Calculations on Zr2Mo2C3 (P-1) with r²SCAN yield an a-axis lattice constant of 3.205 angstrom, a b lattice parameter of 5.487 angstrom and a unit cell dimension c of 5.733 angstrom.
With LDA, we obtain for a Cd_Ca center in AgRhCa₂N (No. 123) (1 out of 12) (remark: doubtful: it includes the strain energy of another functional's geometry) a substitution energy E_sub of 2.20 eV.
Calculations on Zr substituting for Pa in PaO2 (Fm-3m) (1 in 8) with PBEsol yield a substitution energy E_sub of 1.05 eV.
Calculations on a V_Ga[0] center (site 6 of 6) in ordered Ga₀.₇₅Al₀.₂₅P (No. 156) (simulation box of 48 atoms) with HSE06 (remark: doubtful: the moment doesn't fit the electron count, so bands are partly filled on this k-mesh) yield a calculated largest gap near EF of 1.146 eV, a calculated ε(lowest unoccupied) − ε(highest occupied) of 0.000 eV, a cell spin magnetic moment of 2 Bohr magnetons and a highest spin moment of any atom of 0.323 Bohr magnetons.
With r²SCAN, we obtain for AgAlMo₈Nb₄Ti₂ (No. 12) (remark: doubtful: the average over energy may be far from the value at the Fermi level itself, and can even change the other way) a near-Fermi-level density of states (DOS, window half-width ≈ 0.4 eV) of 0.944 states/eV per atom.
Calculations on a Ni_Co center in InCoMn₂ (No. 216) (1 out of 8) with r²SCAN (remark: doubtful) yield an a-axis lattice constant of 6.207 angstrom, a mean dopant–neighbour distance over the 8 closest atoms of 2.687 angstrom and a ΔV_atom/V_atom of -0.056 %.
Calculations on a (101)-oriented LaMg₅Sr₄ surface (No. 123) (film 12.0 angstroms in thickness) with rMS-RPBEl yield an E_vac − EF of 2.76 eV.
Calculations on a V_Ca[0] center in Pd₆NbCa (No. 123) (32-atom cell, chemical potentials of the pure elements) with optB88-vdW (remark: doubtful: it includes the strain energy of another functional's geometry) yield an E_form of 3.41 eV.
Calculations on a (0001)-oriented Pd₆Ca₂Si surface (No. 166) (film 5.0 angstroms in thickness) with PBEsol yield a mean nearest-neighbour (NN) spacing of 2.466 angstrom, a slab thickness d between the centres of the outermost atoms of 2.943 angstrom and a separation of the closest pair of atoms of 2.316 angstrom.
With PBEsol, we obtain for AgNiCoSb₄ (No. 12) a volumetric mass density of 8.450 g/cm3, a mean nearest-neighbour (NN) spacing of 2.629 angstrom, an a-axis lattice constant of 18.23 angstrom, a b lattice parameter of 4.230 angstrom, a unit cell dimension c of 7.327 angstrom and a β (conventional cell) of 97.65 deg.
Calculations on Ga₅InTe₄S₂ (No. 8) with PET-OMAD-S+D3(BJ) (machine-learned potential) yield a shear modulus (VRH average) of 15.89 GPa, a Young's modulus (Voigt–Reuss–Hill average) of 39.95 GPa and a VRH Poisson's ratio of 0.257.
With r²SCAN, we obtain for a Zr_Hf[0] center in ordered Hf₀.₅Zr₀.₅GeAs (No. 99) (simulation box of 24 atoms) an average outward breathing displacement of the defect's nearest neighbours of 0.011 angstrom and a largest displacement of a host atom of 0.022 angstrom.
Calculations on TaSn₂TiS₈ (No. 10) with rVV10 yield an atomic volume of 22.3 Å^3/atom.
Calculations on a (10-10) surface slab of Zr₈Sc (t_film ≈ 7 Å, surface ∥ parent {11-20}_hex, Ti replacing the outermost Zr) with mBEEF yield a near-Fermi-level density of states (DOS, window half-width ≈ 0.2 eV) of 1.192 states/eV per atom, a degree of spin polarisation around EF of 32.83 % and a highest spin moment of any atom of 1.425 Bohr magnetons.
With LDA, we obtain for a (110)-oriented GaZr₂Y surface (No. 63) (film 12.5 angstroms in thickness) a near-Fermi-level density of states (DOS, window half-width ≈ 0.2 eV) of 1.204 states/eV per atom.
Calculations on a Sr_Li[0] center in ordered LiBa₀.₅Sr₀.₅Sb (No. 164) (24-atom cell, chemical potentials of the pure elements) with r²SCAN yield an E_form of 1.42 eV.
Calculations on a (11-20)-oriented ordered Rb₀.₅K₂.₅P surface (No. 156) (film 5.7 angstroms in thickness) with r2SCAN+D3(BJ)-ATM (remark: doubtful: the gap is so narrow that the bands may be crossed or inverted) yield a calculated minimum direct band gap of 0.126 eV.
With r2SCAN+rVV10, we obtain for a Ni_Co center in CoSi₄ (No. 139) (1 out of 5) a substitution energy E_sub of 0.62 eV.
Calculations on an In_Al center (site 1 of 2) in Al₃TiHf₁₂ (No. 123) (1 out of 6) with r²SCAN yield a near-Fermi-level density of states (DOS, window half-width ≈ 0.4 eV) of 0.934 states/eV per atom.
With PBEsol, we obtain for ordered Rb₀.₅Na₀.₅PbSb₀.₅As₀.₅ (No. 8) a bulk elastic modulus of 22 GPa.
Calculations on a (110)-oriented monoclinic NbAlO₄ surface (film 10.7 angstroms in thickness) with HSE06 yield a calculated minimum direct band gap of 5.138 eV.
Calculations on h-WO₃ (No. 191) with LDA yield a calculated largest gap near EF of 0.542 eV and a calculated ε(lowest unoccupied) − ε(highest occupied) of 0.542 eV. Experimentally, WO3 (P6/mmm) has a band gap of 2.81 eV (nanostructure, UV-vis diffuse reflectance).
With HSE06, we obtain for Co4P4Te3Se (Pc) a formation enthalpy of -0.35 eV atom⁻¹.
With r2SCAN+D3(BJ)-ATM, we obtain for RuMoNbC (No. 187) a formation enthalpy of -0.20 eV atom⁻¹.